DFT results

Calculations on NaCuClI in P3m1, trigonal with GW (G₀W₀@PBEsol) yield a theoretical largest energy gap near the Fermi level of 2.776 eV and a theoretical occupied-unoccupied gap of 2.776 eV.
With revM11, we obtain for a neutral Cd vacancy in MgCd6ZnSe8 in I-4m2, tetragonal (simulation box of 32 atoms) (remark: doubtful) a theoretical largest energy gap near the Fermi level of 5.122 eV, a theoretical occupied-unoccupied gap of 5.122 eV and a total spin magnetic moment of the cell of 2 μ_B.
With DFT-HSE06, we obtain for Mg5Ni3O8 in R-3m, rhombohedral a theoretical largest energy gap near the Fermi level of 4.926 eV, a theoretical occupied-unoccupied gap of 4.926 eV and a highest spin moment of any atom of 1.698 μ_B.
Calculations on CrF5 in Pbcm with TASK yield a theoretical largest energy gap near the Fermi level of 1.366 eV and a theoretical occupied-unoccupied gap of 0.186 eV.
Calculations on Sb replacing Bi in BiSF in Pnma, orthorhombic (1/8 substitution) with HISS yield a theoretical largest energy gap near the Fermi level of 2.835 eV and a theoretical occupied-unoccupied gap of 2.835 eV.
Calculations on a neutral La vacancy in La2NiGeO6 in C2/m, monoclinic (simulation box of 30 atoms) with DFT-HSE06 (remark: not the ground state) yield a theoretical largest energy gap near the Fermi level of 0.947 eV, a theoretical occupied-unoccupied gap of 0.947 eV, a total spin magnetic moment of the cell of 3 μ_B and a highest spin moment of any atom of 1.099 μ_B.
With DFT-HSE06, we obtain for CaMnF6 in Fm-3m, cubic a theoretical largest energy gap near the Fermi level of 5.393 eV, a theoretical occupied-unoccupied gap of 5.393 eV and a highest spin moment of any atom of 2.860 μ_B.
Calculations on MgZnO2 in P2/m with CAM-B3LYP yield a theoretical largest energy gap near the Fermi level of 7.200 eV and a theoretical occupied-unoccupied gap of 7.200 eV. As measured, Mg0.5Zn0.5O (alloy) has a band gap of 4.5 eV (film, metastable solid solution).
Calculations on Fe replacing Zn (site 4 of 4) in HgZn2Se3 in P3m1, trigonal (1/12 substitution) with DFT-HSE06 (remark: doubtful) yield a theoretical largest energy gap near the Fermi level of 0.602 eV.
Calculations on Ga4Al2N3P3 in P2 with M11 yield a theoretical largest energy gap near the Fermi level of 4.972 eV and a theoretical occupied-unoccupied gap of 4.972 eV.
With rVV10, we obtain for ScGeSb3Te7 in P3m1, trigonal a theoretical largest energy gap near the Fermi level of 0.309 eV and a theoretical occupied-unoccupied gap of 0.309 eV.
Calculations on neutral antisite Ga on the Al sublattice (next to 3 P and 1 Sb) in Ga4Al2P3Sb3 in P3m1, trigonal (simulation box of 36 atoms) with B3LYP yield a theoretical largest energy gap near the Fermi level of 0.499 eV and a theoretical occupied-unoccupied gap of 0.499 eV.
With DFT-HSE06, we obtain for Ge substituting for Sn in Na2CdSnTe4 in I-4 (1 in 4) a theoretical largest energy gap near the Fermi level of 1.958 eV and a theoretical occupied-unoccupied gap of 1.958 eV.
With HSE06+D3(BJ), we obtain for S replacing I in LaFBrI in R3m, rhombohedral (1/7 substitution) a theoretical largest energy gap near the Fermi level of 2.878 eV, a theoretical occupied-unoccupied gap of 1.088 eV, a total spin magnetic moment of the cell of 1 μ_B and a highest spin moment of any atom of 0.745 μ_B.
Calculations on Ru substituting for Rh in ScRhTe in F-43m (1 in 8) with r2SCAN+rVV10 yield a theoretical largest energy gap near the Fermi level of 0.851 eV and a theoretical occupied-unoccupied gap of 0.000 eV.
Calculations on a neutral O vacancy (4-fold site) in Cu2MoO5 in C2/m, monoclinic (simulation box of 32 atoms) with DFT-HSE06 (remark: doubtful) yield a theoretical largest energy gap near the Fermi level of 0.751 eV.
With DFT-HSE06, we obtain for Se replacing O (site 2 of 2) in bismuth orthophosphate (BiPO4) in Cmcm, orthorhombic (6.25% Se doping) a theoretical largest energy gap near the Fermi level of 4.462 eV and a theoretical occupied-unoccupied gap of 4.462 eV. Experimentally, undoped BiPO4 (phase not stated) has a band gap of 3.85 eV.
Calculations on MgZrTa2O8 in P2, monoclinic with DFT-HSE06 yield a theoretical largest energy gap near the Fermi level of 5.519 eV and a theoretical occupied-unoccupied gap of 5.519 eV.
With DD-r2SCANH, we obtain for Pt replacing vanadium in scheelite-type yttrium vanadate (1/4 substitution) (remark: doubtful) a theoretical largest energy gap near the Fermi level of 1.887 eV. When undoped YVO4 (I41/amd) is measured, the optical gap is 4.0 eV (absorption edge, approximate).
Calculations on a neutral Bi vacancy in Ba2BiTaO6 in R-3 (40-atom cell) with SG4 yield a theoretical largest energy gap near the Fermi level of 2.408 eV and a theoretical occupied-unoccupied gap of 0.000 eV. When Ba2BiTaO6 (R-3) is measured, the band gap is 3.2 eV (film, 40 nm, optical absorption).
With HISS, we obtain for the neutral Rb self-interstitial in Rb2SeCl6 in Fm-3m, cubic (simulation box of 36 atoms) (remark: doubtful) a theoretical largest energy gap near the Fermi level of 1.926 eV.
With DFT-HSE06, we obtain for Ge replacing Si (site 1 of 2) in coesite (silicon(IV) oxide) (1/8 substitution) a theoretical largest energy gap near the Fermi level of 7.099 eV and a theoretical occupied-unoccupied gap of 7.099 eV. In the lab, undoped SiO2 (phase not stated) shows a band gap of 9.0 eV (300 K).
With DFT-HSE06, we obtain for stannite-type Cu2HgSnSe4 a theoretical largest energy gap near the Fermi level of 0.359 eV and a theoretical occupied-unoccupied gap of 0.359 eV. Measurements on it find a band gap of 0.17 eV (tetragonal).
Calculations on KNaGeO3 in Pna21 with r2SCAN+D3(BJ) yield a theoretical largest energy gap near the Fermi level of 4.005 eV and a theoretical occupied-unoccupied gap of 4.005 eV.
With M06, we obtain for Bi replacing Sb in ScZn2SbO6 in R3, rhombohedral (1/4 substitution) a theoretical largest energy gap near the Fermi level of 4.415 eV and a theoretical occupied-unoccupied gap of 4.415 eV.
With DFT-HSE06, we obtain for Ge replacing As (site 4 of 4) in Al7P3As4 in P1, triclinic (1/8 substitution) a theoretical largest energy gap near the Fermi level of 1.359 eV and a theoretical occupied-unoccupied gap of 0.000 eV.
With r2SCAN+D3(BJ), we obtain for a neutral Ge vacancy (site 1 of 2) in germanium carbide (GeC) in P2/m, monoclinic (simulation box of 32 atoms) a theoretical largest energy gap near the Fermi level of 0.214 eV and a theoretical occupied-unoccupied gap of 0.214 eV.
Calculations on tavorite LiFeSO4F in P-1, triclinic with DFT-HSE06 (remark: doubtful) yield a theoretical largest energy gap near the Fermi level of 4.142 eV.
Calculations on neutral antisite Br on the I sublattice in Ba2F2BrI in P4mm, tetragonal (simulation box of 24 atoms) with DFT-HSE06 yield a theoretical largest energy gap near the Fermi level of 5.551 eV and a theoretical occupied-unoccupied gap of 5.551 eV.
Calculations on Al replacing Ga (site 2 of 6) in ordered GaAs0.25Sb0.75 in Cm, monoclinic (12.5% Al doping) with HSEsol yield a theoretical largest energy gap near the Fermi level of 0.890 eV and a theoretical occupied-unoccupied gap of 0.890 eV. In experiments on undoped GaAs0.25Sb0.75 (alloy, F-43m), the band gap is 0.68 eV (polycrystal, 300 K, optical).
With optB88-vdW, we obtain for Na substituting for V in α-V2O5 in Pmmn (1 in 8) a theoretical largest energy gap near the Fermi level of 1.182 eV and a theoretical occupied-unoccupied gap of 1.182 eV. When undoped V2O5 (Pmmn) is measured, the band gap is 2.4 eV.
With HISS, we obtain for neutral antisite Se on the S sublattice in Zn4SSeTe2 in Pmm2, orthorhombic (simulation box of 32 atoms) a theoretical largest energy gap near the Fermi level of 2.256 eV and a theoretical occupied-unoccupied gap of 2.256 eV.